Relaxed structures from a DFT study of interstitial H in HfZrO4 (Cmmm)

They can include metastable forms and reference structures, such as a clean host or a free molecule. Learned potentials proposed many of the starting structures, and made any amorphous part.

A periodic cell (HHf24O96Zr24, charge -5), relaxed in r2SCAN with forces of up to 0.11 eV/Å left:
145
Lattice="-13.71 0 0 -6.855 -6.8707 9.7154 -6.855 6.8707 9.7154" pbc="T T T"
Zr -3.446 -0.042 1.519
Zr -10.371 -0.026 1.611
O -15.823 -0.014 3.212
O -8.962 -0.012 3.219
Hf -6.874 0 3.238
O -4.797 -0.025 3.233
Hf -13.751 0.014 3.27
O -11.662 0.014 3.27
Zr -3.438 -0.008 4.824
O -13.781 1.314 4.828
O -10.182 2.092 4.846
O -3.481 2.094 4.836
O -17.132 -2.119 4.865
O -10.267 -2.115 4.863
O -13.737 -1.316 4.862
O -6.869 -1.318 4.866
Zr -10.272 0.03 4.864
O -6.872 1.332 4.867
O -12.237 3.045 6.366
Hf -17.143 -3.451 6.48
Hf -10.283 -3.526 6.473
O -15.068 -3.414 6.489
O -12.367 -3.407 6.465
O -8.189 -3.438 6.478
O -5.509 -3.424 6.469
O -15.812 0.004 6.476
O -11.633 -0.019 6.468
O -8.931 -0.02 6.488
Hf -6.858 0.012 6.481
O -4.783 -0.011 6.469
Hf -13.719 0.085 6.476
O -15.134 3.267 6.494
Hf -17.139 3.404 6.474
O -5.535 3.424 6.48
O -8.209 3.481 6.453
Hf -10.325 3.68 6.511
Zr -13.577 3.687 7.939
O -13.736 -5.53 8.103
O -6.81 -5.527 8.106
O -17.138 -4.769 8.081
O -10.308 -4.784 8.099
Zr -13.7 -3.447 8.086
Zr -6.856 -3.427 8.108
O -17.147 -2.119 8.09
O -10.276 -2.131 8.09
O -13.72 -1.303 8.093
O -6.853 -1.317 8.092
Zr -17.143 -0.011 8.105
Zr -10.298 0.009 8.087
O -6.859 1.332 8.084
O -13.693 1.352 8.097
O -17.195 2.09 8.106
O -10.253 2.092 8.1
Zr -6.893 3.458 8.097
O -17.137 4.743 8.091
O -6.867 5.559 8.09
O -9.913 4.695 8.303
O -14.181 5.607 8.327
O -8.949 -6.858 9.713
Hf -13.767 -6.765 9.735
Hf -6.917 -6.847 9.712
Hf -10.276 -3.502 9.664
O -19.221 -3.417 9.716
Hf -17.146 -3.44 9.72
O -15.057 -3.434 9.713
O -12.369 -3.436 9.715
O -8.202 -3.447 9.715
Hf -20.562 0.002 9.724
O -18.487 -0.017 9.715
O -15.795 0.016 9.711
O -11.627 0.004 9.716
O -8.94 -0.002 9.716
Hf -13.721 0.071 9.663
Hf -10.24 3.322 9.732
Hf -17.087 3.408 9.713
O -15.056 3.41 9.723
O -19.204 3.466 9.69
O -12.283 3.538 9.721
O -18.508 6.836 9.682
O -11.726 6.782 9.741
O -15.868 -6.738 9.793
O -8.14 3.336 9.776
Zr -13.694 3.476 11.241
O -20.57 -5.539 11.335
O -17.182 -4.781 11.29
O -10.314 -4.784 11.329
Zr -13.707 -3.381 11.341
O -17.119 -2.129 11.311
O -10.297 -2.139 11.317
O -20.585 -1.306 11.315
O -13.701 -1.296 11.315
Zr -10.29 -0.056 11.346
O -20.537 1.351 11.292
O -13.677 1.35 11.329
O -17.142 2.106 11.336
Zr -20.498 3.465 11.328
O -17.155 4.753 11.323
O -20.555 5.558 11.328
O -13.731 -5.499 11.401
Zr -20.568 -3.409 11.401
Zr -17.136 -0.025 11.396
O -10.272 2.063 11.399
O -10.244 4.73 11.355
O -13.763 5.574 11.358
O -19.205 -3.452 12.936
Hf -10.272 -3.456 12.933
O -21.943 -3.414 12.941
O -15.047 -3.425 12.934
O -22.657 -0.02 12.936
O -18.5 0.022 12.929
O -15.759 -0.015 12.933
Hf -13.722 0.019 12.933
O -21.897 3.452 12.934
O -15.031 3.456 12.923
Hf -17.154 -3.539 12.962
O -12.368 -3.402 12.955
O -11.626 -0.034 12.957
Hf -20.552 0.106 12.967
O -19.196 3.427 12.98
Hf -17.105 3.429 12.981
Hf -10.273 3.437 12.953
O -12.35 3.458 12.951
O -17.134 -2.134 14.406
O -20.536 -1.294 14.422
O -17.049 2.131 14.533
Zr -13.713 3.442 14.542
Zr -13.732 -3.42 14.573
O -10.288 -2.13 14.573
O -13.707 -1.307 14.572
Zr -23.97 -0.015 14.581
O -13.666 1.34 14.554
O -20.675 1.351 14.551
O -23.983 2.104 14.58
Zr -20.582 3.404 14.58
Zr -20.549 -3.336 14.708
Zr -17.161 -0.089 14.699
O -18.605 0.475 16.041
O -22.631 -0.045 16.164
Hf -13.717 0.029 16.193
O -11.602 0.01 16.201
O -15.725 0.15 16.211
Hf -20.49 -0.254 16.254
H -18.935 -1.62 16.99
Zr -17.324 -0.234 17.636
Zr -23.937 -0.028 17.812

A periodic cell (HHf12O48Zr12, charge -4, atomic moments summing to 0.8 μB), relaxed in r2SCAN with forces of up to 0.41 eV/Å left:
73
Lattice="6.855 -6.8707 0 -6.855 -6.8707 0 0 0 -9.7154" pbc="T T T"
O 1.386 -10.343 -9.708
Hf 0.055 -6.844 -9.696
O -4.811 -6.701 -9.707
Hf -3.406 -3.528 -9.709
O -1.278 -3.443 -9.702
Hf -3.306 -10.026 -9.635
H -1.932 -8.851 -8.738
Zr -0.213 -10.152 -8.233
Zr -3.301 -7.149 -8.238
O -0.052 -12.37 -8.095
O 3.46 -9.006 -8.116
Zr 3.486 -6.863 -8.106
O 0.096 -5.502 -8.089
O -3.377 -4.811 -8.101
O 3.466 -4.772 -8.111
Zr 0.118 -3.373 -8.098
O 0.032 -1.281 -8.116
O 0.244 -8.113 -8.04
O -4.023 -9.044 -7.853
O 1.346 -10.32 -6.517
O -1.985 -7.006 -6.496
O 4.829 -6.89 -6.486
Hf -6.755 -6.796 -6.519
O -4.732 -6.831 -6.456
Hf 0.061 -6.809 -6.47
O 2.157 -6.849 -6.461
Hf -3.46 -3.522 -6.541
Hf 3.407 -3.513 -6.469
O -1.329 -3.421 -6.527
O -1.393 -10.269 -6.414
O 1.299 -3.627 -6.375
O 0.031 -12.417 -4.858
Zr 0.045 -10.291 -4.918
O -3.439 -9.027 -4.863
O 3.475 -9.031 -4.886
O 0.086 -8.179 -4.868
Zr 3.504 -6.953 -4.866
Zr -3.379 -6.935 -4.871
O -3.356 -4.793 -4.87
O 3.436 -4.844 -4.855
Zr -0.06 -3.419 -4.86
O 0.017 -1.326 -4.907
O -0.019 -5.543 -4.819
O -1.319 -10.314 -3.287
O 1.389 -10.296 -3.296
Hf -6.764 -6.902 -3.256
O -4.731 -6.924 -3.275
O 2.125 -6.938 -3.264
O 1.348 -3.422 -3.277
O -2.021 -6.907 -3.246
Hf 0.017 -6.88 -3.235
O 4.832 -6.907 -3.24
Hf -3.414 -3.475 -3.223
Hf 3.467 -3.539 -3.246
O -1.333 -3.436 -3.2
O -3.402 -9.024 -1.774
O 0.092 -12.44 -1.706
O 0.144 -5.541 -1.65
O -3.427 -4.775 -1.652
O 3.377 -4.8 -1.665
Zr 0.055 -10.305 -1.61
O 3.45 -9.01 -1.619
O 0.007 -8.187 -1.614
Zr 3.457 -6.845 -1.627
Zr 0.071 -3.434 -1.608
O 0.049 -1.317 -1.61
Zr -3.362 -6.995 -1.487
O -1.397 -10.698 -0.243
O -1.915 -6.521 -0.061
Hf 0.037 -13.638 -0.016
O 2.142 -6.872 -0.01
O 4.804 -6.886 -0.024
O 1.406 -3.41 -0.041

A periodic cell (HHf12O48Zr12, charge -4, atomic moments summing to 0.7 μB), relaxed in r2SCAN with forces of up to 0.18 eV/Å left:
73
Lattice="6.855 -6.8707 0 -6.855 -6.8707 0 0 0 -9.7154" pbc="T T T"
O -1.324 -10.294 -9.704
O -2.11 -6.802 -9.674
O 2.049 -6.781 -9.699
O 4.801 -6.769 -9.695
O 1.415 -10.29 -9.614
O -1.318 -3.569 -9.535
O 0.028 -12.381 -8.062
Zr 0.013 -10.211 -8.117
O -3.435 -8.966 -8.099
O 0.011 -8.111 -8.112
Zr 3.428 -6.886 -8.121
Zr -3.467 -6.805 -8.102
O 0.045 -5.458 -8.058
O 3.438 -4.755 -8.073
O -3.439 -4.732 -8.118
Zr 0.108 -3.342 -8.092
O 0.008 -1.264 -8.111
O 3.5 -8.945 -8.042
Hf -3.338 -10.283 -6.475
O -1.332 -10.28 -6.484
O 1.398 -10.263 -6.477
O 2.097 -6.87 -6.47
O 4.767 -6.879 -6.479
O -2.099 -6.824 -6.514
Hf 0.011 -6.774 -6.49
Hf -3.394 -3.471 -6.511
O -1.292 -3.394 -6.467
O 1.42 -3.417 -6.468
Hf -0.015 -13.707 -6.449
O -4.782 -6.866 -6.45
O -0.128 -8.162 -5.05
O -0.117 -12.43 -4.877
Zr -3.393 -6.884 -4.86
O -3.336 -4.801 -4.906
O 3.431 -4.776 -4.855
Zr 0.068 -10.191 -4.75
O -3.401 -8.997 -4.835
O 3.392 -8.997 -4.84
Zr 3.435 -6.887 -4.849
O 0.055 -5.559 -4.85
Zr 0.1 -3.472 -4.84
O 0.033 -1.305 -4.841
O 1.458 -10.867 -3.381
O -1.336 -3.546 -3.401
O 2.061 -6.86 -3.285
Hf 0.015 -13.653 -3.232
O -1.371 -10.409 -3.186
Hf 0.025 -7.129 -3.238
O 4.762 -6.984 -3.195
O -4.75 -6.879 -3.238
O -2.072 -6.933 -3.243
Hf -3.425 -3.479 -3.238
Hf 3.444 -3.506 -3.188
O 1.336 -3.393 -3.178
O 2.538 -9.065 -1.853
Zr 0.264 -10.103 -1.76
O -0.053 -5.501 -1.661
O 0.031 -12.381 -1.622
O -3.391 -8.993 -1.605
Zr 3.377 -7.083 -1.589
Zr -3.401 -6.868 -1.615
O -3.335 -4.775 -1.598
O 3.408 -4.819 -1.595
Zr -0.235 -3.377 -1.615
H -2.165 -2.487 -1.565
O 0.01 -1.273 -1.602
O -0.142 -8.114 -1.409
Hf 3.471 -10.101 -0.122
Hf -0.006 -13.61 -0.014
Hf -3.373 -10.346 -0.016
O -4.772 -6.856 -0.022
Hf -0.032 -6.684 -0.006
O 1.343 -3.401 -0.041

A periodic cell (HHf12O48Zr12, charge -4, net moment 1 μB), relaxed in HSE06 with forces of up to 0.13 eV/Å left:
73
Lattice="6.855 -6.8707 0 -6.855 -6.8707 0 0 0 -9.7154" pbc="T T T"
O -1.323 -10.285 -9.71
O 4.705 -6.853 -9.711
Hf 6.777 -6.916 -9.711
Hf -3.027 -3.447 -9.69
O 1.349 -3.424 -9.692
Hf 3.373 -3.426 -9.712
H -1.261 -2.406 -9.692
Zr -0.248 -3.4 -8.175
O 0.001 -12.389 -8.117
Zr 0.093 -10.226 -8.141
O -3.437 -8.968 -8.09
O 3.245 -8.887 -8.142
O -0.017 -8.121 -8.147
Zr -3.508 -6.867 -8.105
Zr 3.304 -6.859 -8.111
O -3.531 -4.82 -8.113
O 3.43 -4.744 -8.086
O 0.043 -1.275 -8.031
O 0.139 -5.515 -7.924
Hf -3.302 -3.397 -6.605
Hf -0.017 -13.701 -6.483
O -1.314 -10.273 -6.491
O 1.35 -10.276 -6.477
Hf -0.006 -6.895 -6.483
O 4.751 -6.861 -6.514
O -2.107 -6.849 -6.501
Hf 3.403 -3.419 -6.48
O -4.774 -6.863 -6.446
O 2.093 -6.874 -6.426
O 1.375 -3.38 -6.44
O -1.327 -3.419 -6.288
O -0.013 -12.376 -4.86
Zr 0.011 -10.292 -4.877
O 3.445 -8.95 -4.882
O -3.389 -8.945 -4.854
O -0.004 -8.216 -4.865
Zr 3.47 -6.894 -4.865
Zr -3.406 -6.816 -4.864
O -3.431 -4.756 -4.883
O 3.446 -4.757 -4.853
O 0.013 -5.558 -4.848
Zr 0.118 -3.437 -4.832
O -0.01 -1.274 -4.849
O 2.107 -6.931 -3.285
O -4.768 -6.833 -3.266
O -1.349 -3.41 -3.319
Hf -0.014 -13.696 -3.229
Hf -3.43 -10.288 -3.228
O -1.313 -10.275 -3.238
O 1.349 -10.266 -3.242
O -2.097 -6.866 -3.231
Hf 0.003 -6.906 -3.236
O 4.757 -6.832 -3.22
Hf -3.376 -3.419 -3.249
O 1.382 -3.369 -3.21
O 0.192 -5.527 -1.805
O -3.408 -4.788 -1.663
O 0.041 -1.266 -1.678
O -0.008 -12.385 -1.595
Zr 0.053 -10.232 -1.575
O -3.421 -8.961 -1.622
O 3.43 -8.936 -1.629
O -0.032 -8.128 -1.567
Zr 3.341 -6.88 -1.616
Zr -3.483 -6.848 -1.621
O 3.443 -4.754 -1.627
Zr -0.146 -3.4 -1.505
O 1.363 -10.288 -0.021
O -2.16 -6.96 0
O -4.812 -6.9 -0.018
O 2.025 -6.737 -0.021
Hf -0.139 -6.511 -0.009
O -1.181 -4.564 -0.041

A periodic cell (HHf12O48Zr12, charge -5), relaxed in HSE06:
73
Lattice="6.855 -6.8707 0 -6.855 -6.8707 0 0 0 -9.7154" pbc="T T T"
O 1.403 -10.438 -9.714
Hf 0.014 -7.123 -9.694
O -4.795 -6.699 -9.7
Hf -3.412 -3.546 -9.714
O -1.279 -3.436 -9.712
Hf -3.317 -10.048 -9.641
H -1.82 -8.8 -8.841
Zr -0.195 -10.079 -8.284
Zr -3.285 -7.147 -8.241
O -0.041 -12.371 -8.089
O 3.441 -9.009 -8.107
Zr 3.453 -6.875 -8.107
O 0.069 -5.526 -8.123
O -3.351 -4.818 -8.097
O 3.441 -4.79 -8.104
Zr 0.087 -3.425 -8.107
O 0.04 -1.301 -8.115
O -3.925 -9.041 -7.856
O 0.353 -8.141 -7.902
O 1.346 -10.336 -6.472
O -1.996 -6.987 -6.479
O 4.813 -6.899 -6.506
Hf -6.75 -6.784 -6.528
O -4.719 -6.836 -6.451
Hf 0.056 -6.755 -6.473
Hf -3.477 -3.534 -6.531
Hf 3.427 -3.534 -6.461
O -1.325 -3.416 -6.52
O -1.386 -10.233 -6.435
O 2.179 -6.805 -6.437
O 1.292 -3.581 -6.399
O 0.008 -12.394 -4.864
Zr 0.03 -10.243 -4.893
O -3.455 -9.032 -4.853
O 3.486 -9.021 -4.883
O 0.081 -8.152 -4.866
Zr 3.52 -6.959 -4.866
Zr -3.379 -6.946 -4.873
O 3.463 -4.851 -4.852
O -3.359 -4.807 -4.865
Zr -0.057 -3.367 -4.863
O 0.006 -1.31 -4.897
O -0.011 -5.475 -4.847
O -1.331 -10.315 -3.279
O 1.371 -10.298 -3.286
O -4.725 -6.919 -3.277
O -2.036 -6.888 -3.258
O 2.151 -6.891 -3.287
O 1.335 -3.419 -3.274
Hf -6.767 -6.858 -3.236
O 4.814 -6.901 -3.223
Hf 0.015 -6.777 -3.244
Hf 3.466 -3.556 -3.236
Hf -3.451 -3.482 -3.223
O -1.326 -3.428 -3.209
O -3.362 -9.028 -1.77
O 0.096 -8.175 -1.798
O 0.081 -12.42 -1.693
O -3.404 -4.787 -1.657
O 3.437 -9.006 -1.622
Zr 3.428 -6.856 -1.623
O 0.128 -5.529 -1.627
O 3.341 -4.812 -1.647
Zr 0.062 -3.464 -1.606
O 0.051 -1.318 -1.613
Zr -0.013 -10.211 -1.523
Zr -3.378 -7.003 -1.492
O -1.429 -10.804 -0.187
O -1.926 -6.566 -0.101
Hf 0.027 -13.618 -0.012
O 2.124 -6.938 -0.011
O 4.772 -6.896 -0.016
O 1.389 -3.386 -0.028

A periodic cell (HHf12O48Zr12, charge -4, net moment 1 μB), relaxed in DD-RSH-CAM with forces of up to 0.19 eV/Å left:
73
Lattice="6.855 -6.8707 0 -6.855 -6.8707 0 0 0 -9.7154" pbc="T T T"
O -1.323 -10.285 -9.711
O 4.705 -6.853 -9.713
Hf 6.782 -6.913 -9.712
Hf -3.016 -3.45 -9.69
O 1.351 -3.425 -9.692
Hf 3.371 -3.428 -9.711
H -1.251 -2.409 -9.696
Zr -0.241 -3.402 -8.176
O -0.001 -12.392 -8.116
Zr 0.085 -10.227 -8.141
O -3.438 -8.968 -8.09
O 3.256 -8.889 -8.137
O -0.02 -8.122 -8.141
Zr -3.505 -6.866 -8.104
Zr 3.31 -6.861 -8.112
O -3.519 -4.817 -8.111
O 3.427 -4.742 -8.084
O 0.038 -1.27 -8.033
O 0.125 -5.522 -7.927
Hf -3.304 -3.397 -6.599
Hf -0.018 -13.702 -6.484
O -1.312 -10.274 -6.487
O 1.342 -10.276 -6.481
O -2.113 -6.851 -6.498
Hf -0.006 -6.896 -6.483
O 4.746 -6.861 -6.509
Hf 3.401 -3.418 -6.479
O -4.77 -6.861 -6.45
O 2.097 -6.872 -6.431
O 1.372 -3.384 -6.427
O -1.327 -3.419 -6.29
O -0.01 -12.377 -4.861
Zr 0.011 -10.294 -4.877
O -3.392 -8.947 -4.854
O 3.443 -8.949 -4.881
O 0 -8.216 -4.866
Zr 3.464 -6.89 -4.865
Zr -3.41 -6.818 -4.864
O -3.432 -4.755 -4.881
O 3.448 -4.754 -4.853
O 0.012 -5.563 -4.848
Zr 0.108 -3.438 -4.832
O -0.008 -1.269 -4.849
O 2.111 -6.926 -3.28
O -4.763 -6.832 -3.263
O -1.35 -3.409 -3.32
Hf -0.015 -13.696 -3.229
Hf -3.432 -10.287 -3.228
O -1.311 -10.276 -3.241
O 1.343 -10.268 -3.24
O -2.103 -6.869 -3.234
Hf 0.003 -6.908 -3.236
O 4.753 -6.833 -3.224
Hf -3.379 -3.419 -3.249
O 1.38 -3.374 -3.222
O 0.18 -5.536 -1.802
O -3.397 -4.787 -1.665
O 0.041 -1.259 -1.678
O -0.01 -12.387 -1.597
Zr 0.049 -10.233 -1.575
O -3.424 -8.963 -1.621
O 3.435 -8.937 -1.631
O -0.034 -8.129 -1.573
Zr 3.347 -6.88 -1.616
Zr -3.48 -6.847 -1.622
O 3.439 -4.752 -1.627
Zr -0.138 -3.401 -1.507
O 1.344 -10.288 -0.018
O -4.804 -6.897 -0.017
O -2.164 -6.945 -0.001
O 2.035 -6.738 -0.02
Hf -0.139 -6.512 -0.01
O -1.164 -4.555 -0.043

A periodic cell (HHf12O48Zr12, charge -5), relaxed in DD-RSH-CAM with forces of up to 0.11 eV/Å left:
73
Lattice="6.855 -6.8707 0 -6.855 -6.8707 0 0 0 -9.7154" pbc="T T T"
Hf 0.017 -7.111 -9.694
O -4.791 -6.705 -9.705
O -1.273 -3.436 -9.713
Hf -3.318 -10.058 -9.64
H -1.814 -8.801 -8.844
Zr -0.192 -10.07 -8.293
Zr -3.286 -7.152 -8.247
O -0.037 -12.384 -8.094
O 3.443 -9.005 -8.106
Zr 3.453 -6.874 -8.106
O 0.066 -5.526 -8.113
O -3.355 -4.805 -8.1
O 3.444 -4.788 -8.095
Zr 0.078 -3.429 -8.105
O 0.04 -1.306 -8.112
O -3.9 -9.047 -7.855
O 0.346 -8.133 -7.905
O 1.348 -10.328 -6.468
O -2.002 -6.982 -6.478
O 4.803 -6.897 -6.503
Hf -6.758 -6.791 -6.527
O -4.723 -6.848 -6.451
Hf 0.053 -6.76 -6.47
Hf -3.472 -3.528 -6.53
Hf 3.426 -3.537 -6.454
O -1.317 -3.422 -6.513
O -1.383 -10.236 -6.437
O 2.182 -6.809 -6.437
O 1.288 -3.567 -6.402
O 0.009 -12.399 -4.867
Zr 0.033 -10.249 -4.896
O -3.45 -9.031 -4.852
O 3.483 -9.02 -4.88
O 0.076 -8.154 -4.865
Zr 3.514 -6.959 -4.864
Zr -3.384 -6.941 -4.876
O -3.365 -4.803 -4.868
Zr -0.049 -3.368 -4.86
O 0.005 -1.31 -4.892
O -0.001 -5.478 -4.846
O 3.458 -4.848 -4.848
O -1.325 -10.311 -3.282
O 1.37 -10.299 -3.289
O -4.725 -6.918 -3.28
O -2.042 -6.891 -3.264
O 2.152 -6.89 -3.283
O 1.335 -3.421 -3.269
Hf -6.772 -6.856 -3.236
O 4.805 -6.899 -3.226
Hf 0.012 -6.782 -3.246
Hf 3.47 -3.55 -3.235
Hf -3.446 -3.483 -3.224
O -1.318 -3.431 -3.212
O -3.363 -9.029 -1.764
O 0.088 -8.172 -1.793
O 0.072 -12.428 -1.685
O -3.401 -4.779 -1.652
O 3.35 -4.812 -1.654
O 3.437 -9.006 -1.626
Zr 3.43 -6.856 -1.624
O 0.12 -5.529 -1.636
Zr 0.06 -3.465 -1.607
O 0.051 -1.32 -1.618
Zr -0.009 -10.21 -1.522
Zr -3.378 -7.002 -1.492
O -1.426 -10.798 -0.192
O -1.928 -6.569 -0.105
Hf 0.025 -13.628 -0.012
O 1.403 -10.437 -0.005
O 2.131 -6.935 -0.012
O 4.766 -6.895 -0.015
Hf -3.41 -3.54 0.001
O 1.382 -3.389 -0.024

A periodic cell (HHf12O48Zr12, charge -4, atomic moments summing to 0.7 μB), relaxed in r2SCAN:
73
Lattice="6.855 -6.8707 0 -6.855 -6.8707 0 0 0 -9.7154" pbc="T T T"
Hf -3.387 -10.3 -9.714
O -1.368 -10.306 -9.706
Hf 3.054 -10.331 -9.693
H 1.281 -9.268 -9.691
Hf 0.077 -6.918 -9.713
O 2.137 -6.847 -9.712
O 1.329 -3.413 -9.706
Zr 0.232 -10.263 -8.192
O -3.419 -8.977 -8.092
O 3.57 -8.91 -8.128
Zr -3.35 -6.872 -8.102
Zr 3.547 -6.863 -8.109
O -0.003 -5.519 -8.119
O -3.342 -4.809 -8.101
O 3.424 -4.741 -8.087
Zr -0.096 -3.354 -8.138
O 0.014 -1.244 -8.147
O -0.049 -8.136 -8.028
O -0.14 -12.388 -7.926
Hf 3.328 -10.276 -6.579
Hf -3.403 -10.292 -6.485
O -1.381 -10.247 -6.466
O -4.762 -6.855 -6.498
O 2.091 -6.855 -6.515
Hf 0.018 -6.824 -6.482
O -1.362 -3.4 -6.466
O 1.328 -3.405 -6.497
Hf 0.004 -0.021 -6.485
O -2.07 -6.856 -6.442
O 4.773 -6.886 -6.423
O 1.351 -10.274 -6.303
O -0.014 -12.429 -4.852
O -3.463 -8.955 -4.858
O 3.411 -8.962 -4.878
O 0.009 -8.136 -4.851
Zr 3.379 -6.894 -4.863
Zr -3.453 -6.825 -4.862
O 0.014 -5.507 -4.858
O 3.415 -4.752 -4.855
O -3.423 -4.749 -4.875
Zr 0.005 -3.417 -4.872
O 0.008 -1.336 -4.866
Zr -0.115 -10.301 -4.847
O 1.358 -10.277 -3.322
O 4.758 -6.935 -3.288
O -2.076 -6.835 -3.267
Hf -3.417 -10.29 -3.23
Hf 3.379 -10.29 -3.242
O -1.384 -10.237 -3.206
O -4.772 -6.864 -3.229
Hf 0.013 -6.821 -3.229
O 2.086 -6.828 -3.215
O -1.358 -3.393 -3.243
O 1.33 -3.405 -3.231
Hf -0.005 -0.033 -3.238
O -0.194 -12.403 -1.804
O -0.04 -8.131 -1.682
O -3.438 -4.779 -1.661
O -3.429 -8.972 -1.624
O 3.422 -8.949 -1.619
Zr -3.372 -6.854 -1.621
Zr 3.516 -6.88 -1.614
O 0.007 -5.517 -1.594
O 3.415 -4.748 -1.63
Zr -0.056 -3.358 -1.575
O 0.034 -1.249 -1.567
Zr 0.145 -10.271 -1.509
Hf 0.141 -13.38 -0.01
O 1.204 -11.437 -0.044
O -4.708 -6.972 0
O -2.033 -6.896 -0.016
O 4.845 -6.745 -0.018
O -1.397 -3.415 -0.02

A periodic cell (HHf12O48Zr12, charge -4, atomic moments summing to 0.7 μB), relaxed in r2SCAN:
73
Lattice="6.855 -6.8707 0 -6.855 -6.8707 0 0 0 -9.7154" pbc="T T T"
Hf -3.056 -10.331 -9.692
O 1.369 -10.307 -9.699
Hf 3.387 -10.3 -9.712
H -1.288 -9.267 -9.678
Hf -0.076 -6.917 -9.713
O -2.136 -6.848 -9.711
O -1.329 -3.413 -9.709
Zr -0.231 -10.262 -8.193
O 3.417 -8.977 -8.091
O -3.574 -8.909 -8.129
Zr -3.548 -6.864 -8.11
Zr 3.352 -6.871 -8.102
O 0.003 -5.519 -8.119
O 3.344 -4.806 -8.1
O -3.424 -4.74 -8.085
Zr 0.095 -3.353 -8.139
O -0.015 -1.245 -8.149
O 0.052 -8.135 -8.03
O 0.138 -12.388 -7.929
Hf -3.329 -10.275 -6.578
Hf 3.402 -10.292 -6.483
O 1.379 -10.249 -6.464
O -2.09 -6.853 -6.515
O 4.763 -6.854 -6.5
Hf -0.017 -6.824 -6.483
O -1.329 -3.404 -6.499
O 1.36 -3.405 -6.465
Hf -0.005 -0.021 -6.486
O -4.772 -6.883 -6.423
O 2.071 -6.855 -6.444
O -1.35 -10.274 -6.306
O 0.013 -12.429 -4.853
O -3.413 -8.962 -4.875
O 3.462 -8.956 -4.855
O -0.009 -8.136 -4.852
Zr -3.379 -6.894 -4.864
Zr 3.453 -6.826 -4.863
O -0.014 -5.507 -4.859
O -3.415 -4.752 -4.854
O 3.426 -4.748 -4.878
Zr -0.009 -3.417 -4.872
O -0.011 -1.336 -4.868
Zr 0.11 -10.301 -4.846
O -1.359 -10.276 -3.318
O -4.758 -6.938 -3.288
O 2.076 -6.833 -3.268
Hf -3.38 -10.293 -3.243
Hf 3.417 -10.29 -3.227
O 1.385 -10.24 -3.212
O 4.772 -6.866 -3.229
O -2.085 -6.831 -3.215
Hf -0.014 -6.82 -3.23
O -1.329 -3.407 -3.228
O 1.358 -3.39 -3.246
Hf 0.005 -0.033 -3.239
O 0.196 -12.402 -1.806
O 0.044 -8.132 -1.683
O 3.44 -4.779 -1.659
O -3.417 -8.951 -1.619
O 3.431 -8.972 -1.622
Zr -3.516 -6.88 -1.615
Zr 3.371 -6.855 -1.622
O -0.006 -5.517 -1.594
O -3.414 -4.75 -1.628
Zr 0.06 -3.359 -1.576
O -0.031 -1.249 -1.568
Zr -0.14 -10.269 -1.507
Hf -0.141 -13.379 -0.012
O -1.203 -11.435 -0.048
O 4.707 -6.97 -0.001
O 2.033 -6.893 -0.015
O -4.845 -6.745 -0.018
O 1.398 -3.416 -0.02
